{"formula": "InGa2BN4", "sg": "P-4m2", "xc": "r2SCAN", "volume [Å³ per atom]": 10.8}
{"formula": "Ni2CuAl3 intermetallic", "sg": "P3m1, no. 156", "xc": "HSE03", "calculated band gap [eV]": 0.00}
{"formula": "NiAgPt5", "sg": "R3m", "xc": "EAM (force field)", "remark": "without LO-TO splitting", "highest zone-center phonon [cm⁻¹]": 224}
{"formula": "Ag3CuS2 (silver copper sulfide)", "sg": "I4_1/a, no. 88", "xc": "PBEsol", "calculated smallest direct gap [eV]": 0.971, "experimental value": "Ag3CuS2 (jalpaite, I41/amd): optical gap = 1.05 eV (optical reflectance)"}
{"formula": "CrS2 (chromium sulfide)", "sg": "Fmm2, no. 42", "xc": "r2SCAN+D3(BJ)", "volume [Å³ per atom]": 16.3}
{"formula": "SrRuO3", "sg": "P21/m", "xc": "r2SCAN", "elastic Debye temperature [K]": 488.7, "experimental value": "SrRuO3 (Pnma): Debye temperature = 448 K (polycrystal, from elastic constants, speeds of sound)"}
{"formula": "Bi3SbTe3", "sg": "P2_1/m, no. 11", "case": "keeping the Bi3SbSe3 lattice", "xc": "ωB97X", "calculated smallest direct gap [eV]": 4.111}
{"formula": "La4AlSiNO8", "sg": "P2_1/c, no. 14", "xc": "HSE06", "elastic Debye temperature [K]": 435.6}
{"formula": "Y2Si2O7", "sg": "P2_1/m, no. 11", "case": "+2% biaxial (001) strain at constant perpendicular cell length", "xc": "r2SCAN", "electron effective mass [electron masses]": 0.48}
{"formula": "TaCo4Au intermetallic", "sg": "F-43m, no. 216", "case": "FM state", "xc": "PBEsol", "lattice constant a [Å]": 6.626, "density [g/cm³]": 14.01, "mean distance to the nearest neighbour [Å]": 2.476}
{"formula": "SrAu3 intermetallic", "sg": "R-3m, no. 166", "xc": "PET-OMat-S (machine-learned potential)", "shear modulus (Hill average) [GPa]": 15.76, "Young's modulus (Hill average) [GPa]": 43.20, "elastic constant C11 [GPa]": 113.4, "elastic constant C12 [GPa]": 70.65, "elastic constant C13 [GPa]": 28.82, "elastic constant C33 [GPa]": 62.42}
{"formula": "RbKCu2C4 (rubidium potassium copper carbide)", "sg": "P-4m2, no. 115", "case": "P = 4 GPa", "xc": "MGGAC", "electron effective mass [electron masses]": 0.33}
{"formula": "Cd2Hg4Se3S3", "sg": "P1, no. 1", "case": "ε_biax = +1% in the (010) plane", "xc": "r2SCAN", "lattice constant a [Å]": 7.476, "lattice constant b [Å]": 7.362, "lattice constant c [Å]": 7.483, "density [g/cm³]": 6.753, "mean distance to the nearest neighbour [Å]": 2.591, "shortest distance from Se to its first shell of neighbours [Å]": 2.652}
{"formula": "MnFe4Co4Ni intermetallic", "sg": "P4mm, no. 99", "xc": "GAM", "density of states within about 0.2 eV of the Fermi level [states/eV per atom]": 1.007, "spin polarisation near the Fermi level [%]": -63.51, "largest spin moment on one atom [μB]": 3.057}
{"formula": "IrCu5 intermetallic", "sg": "P4/mmm, no. 123", "xc": "PBEsol", "remark": "without LO-TO splitting", "highest zone-center phonon [cm⁻¹]": 257}
{"formula": "Rb2K2AgAuAs2", "sg": "Pm, no. 6", "case": "keeping the Rb2K2AgAuP2 lattice", "xc": "r2SCAN", "calculated smallest direct gap [eV]": 1.359}